Calculated properties

According to HSE06, NdAlGe (space group I41md) (remark: without scattering by electrons; metallic, and in good metals electrons carry most of the heat; the lattice part leaves out scattering by electrons, so may be too high) has a κ$_L$ along a at 300 K (HSE06, BTE) of 7.25 W/mK, a b-axis lattice thermal conductivity at 300 K (HSE06, phonon BTE) of 7.25 W/mK, a lattice thermal cond. κ$_{latt}$ ∥ c (T = 300 K, HSE06, Boltzmann eq.) of 6.27 W/mK, a direction-averaged LTC in the isotopically pure limit at 300 K (phonon BTE at the HSE06 level) of 7.31 W/mK and a lattice contribution to the thermal conductivity at 300 K, maximum over all directions (Boltzmann transport, HSE06) of 7.25 W/mK.
At the HSE06 with spin-orbit coupling where it matters, over all directions level, BiInO4 (space group Cmmm) shows an electron effective mass of 0.16 m_e.
According to r2SCAN, the (001) surface plane of Mg(OH)F (space group Pnma, no. 62) has a valence band maximum below the vacuum level of 6.79 eV.
According to r2SCAN, intermetallic Sr$_4$Cd$_3$Tl (space group I4/mmm, no. 139) has a total magnetic moment per atom of 0.00 μ_B/atom.
At the r2SCAN level, the (11$\bar{2}$0) surface plane of sudburyite (PdSb) (space group P6$_3$/mmc, no. 194) shows a surface energy σ of 0.78 J/m2.
According to at 1550 nm, r2SCAN carried to HSE06's gap by Miller's rule, Pb4SiS6 (space group Cc) (wavelength: 1550) has a largest effective nonlinear optical coefficient d$_{eff}$ under phase matching at 1550 nm of 15.54 pm/V, a d_eff²/n³ for phase-matched SHG at 1550 nm of 10.77 pm²/V², an orientationally averaged second-order non-linear coefficient d for a 1550 nm pump of 15.48 pm/V and a max. d$_{SHG}$ (all polarizations parallel, λ = 1550 nm) of 22.41 pm/V.
According to HSE06, ordered CdSe$_{0.25}$S$_{0.75}$ (space group R3m, no. 160) has a total magnetic moment per atom of 0.00 μ_B/atom.
At the G0W0 with spin-orbit coupling level, the rubidium calcium fluoride RbCaF$_3$ (space group Pm$\bar{3}$m, no. 221) shows a calculated E$_{gap}$ of 11.03 eV. In the lab, it shows a band gap of 10.8 eV (perovskite, impurity luminescence excitation spectrum).
According to r2SCAN, Sc$_3$Te$_2$Se (space group C2/m, no. 12) has a crystal density of 5.46 g/cm^3, an energy relative to competing phases of 63 meV atom⁻¹, a cohesive energy of 4.64 eV per atom and a N(E$_F$) of 0.40 per eV per atom.
At the r2SCAN+rVV10 level, the yttrium bismuth selenide Y$_5$Bi$_4$Se (space group I4/m, no. 87) shows a crystal density of 7.61 g/cm^3, an energy relative to competing phases of 9 meV atom⁻¹, a cohesive energy of 4.77 eV per atom and a N(E$_F$) of 0.23 per eV per atom.
According to r2SCAN+rVV10, harmonic, orthorhombic MoF$_6$ has a lowest phonon frequency at zone-boundary points that double the primitive cell (dispersion-corrected r2SCAN, negative if imaginary) of 25.4 1/cm, a r2SCAN maximum zone-center phonon frequency without the nonanalytic correction of 779 1/cm, a r2SCAN frequency of the lowest optical mode at Γ (negative values denote imaginary frequencies) of 40 1/cm, a centre of gravity of the r²SCAN vibrational density of states of 322 1/cm, a zero-point energy (r2SCAN) of 59.9 meV atom⁻¹ and a first phonon bandgap edge ratio f$_{upper}$/f$_{lower}$ from vdW-corrected r2SCAN (1 when no gap exists) of 1.26.
At the phonons alone in r2SCAN, at 300 K level, the sodium barium oxide NaBa$_3$O$_2$ (space group P2$_1$/m, no. 11) (remark: relaxed again into space group Cmcm) shows an electronic mean free path ℓ at T = 300 K calculated with r²SCAN of 6.1 nm.
According to r2SCAN, the sodium uranium oxide Na$_5$UO$_5$ (space group C2/m, no. 12) has a shear modulus of 38 GPa and a modulus of elasticity in tension of 95 GPa.
According to r2SCAN+rVV10, CsCu3TiSe4 (space group P2) has a crystal density of 4.78 g/cm^3, an energy relative to competing phases of 6 meV atom⁻¹ and a cohesive energy of 4.07 eV per atom.
At the r2SCAN level, intermetallic Hf$_4$CoGa (space group P4/mcc, no. 124) shows an intermediate-to-maximum principal plasma frequency ratio of 0.76, a flat-surface absorptance averaged over the solar spectrum of 42 %, a daylight transmittance at a film thickness of 200 nm of 0.00 %, a −ε$_1$/ε$_2$ at 555 nm of 0.03, a reflectance at 555 nm of 48 % and a reflectance difference between polarizations at 555 nm of 3 points.
At the r2SCAN level, In$_2$(CN$_2$)$_3$ (space group R$\bar{3}$c, no. 167) shows a high-frequency dielectric constant ε$_∞$ (r2SCAN) of 3.82.
At the AMSET without the carriers' screening of phonons (r2SCAN's bands fitted to HSE06's, with spin-orbit coupling) level, Cu$_2$InBS$_4$ (space group I$\bar{4}$, no. 82) shows a μ$_e$ (AMSET, 600 K) of 99 cm²/(V s), a peak n-type thermoelectric power factor S²σ at 600 K from AMSET of 5.6 μW/(cm K²), a S (AMSET, n$_e$ = 10¹⁹ cm⁻³, T = 600 K) of -213 uV/K, a maximum figure of merit zT under electron doping at 600 K using an assumed lattice thermal conductivity of 0.28, a second-best-axis μ$_n$ at 600 K computed with AMSET of 102 cm²/(V s) and a polar optical phonon scattering rate of electrons in the pure crystal at 600 K of 57.0 per ps.
According to HSE06, delafossite AuAlO$_2$ (space group R$\bar{3}$m, no. 166) has a calculated minimum direct energy gap of 2.69 eV, a crystal density of 9.56 g/cm^3 and an energy relative to competing phases of 43 meV atom⁻¹.
According to r2SCAN, the barium gallium oxide BaGa$_4$O$_7$ (space group C2/c, no. 15) has an atomic volume of 15.0 A^3/atom.
At the r2SCAN level, ordered Ga$_{0.25}$Al$_{0.75}$N (space group Cm, no. 8) shows a κ$_{ph}$,a (300 K, r2SCAN BTE) of 126.47 W/mK, a component of the lattice thermal conductivity tensor along b at 300 K (DFT-r2SCAN, BTE) of 172.89 W/mK, a κ$_{ph}$ ∥ c (300 K, BTE, r2SCAN) of 140.40 W/mK, a phonon mean free path at 50% cumulative lattice thermal conductivity at 300 K (BTE, r2SCAN) of 568.9 nm, an isotopically pure average lattice thermal conductivity at 300 K (r2SCAN, BTE) of 150.81 W/mK and a four-phonon contribution to the total scattering rate of heat-carrying phonons at 300 K (BTE, r2SCAN) of 2.0 %.
At the r2SCAN level, calcite-type VBO$_3$ shows an atomic volume of 8.9 A^3/atom. In experiments on it, the volume is 8.64 Å³/atom (diffraction).
According to HSE06, on the structure from r2SCAN, of the electrons alone, at long wavelengths, SrMnTeO$_6$ (space group P312, no. 149) has a double refraction of 0.334 and a refractive index n of 1.952.
At the r2SCAN level, BiSc$_3$(BO$_3$)$_4$ (space group R3, no. 146) shows a crystal density of 4.37 g/cm^3, an energy relative to competing phases of 0 meV atom⁻¹ and a cohesive energy of 6.61 eV per atom.
At the HSE06 level, InGeSe$_3$ (space group R$\bar{3}$, no. 148) shows a calculated minimum direct energy gap of 1.82 eV.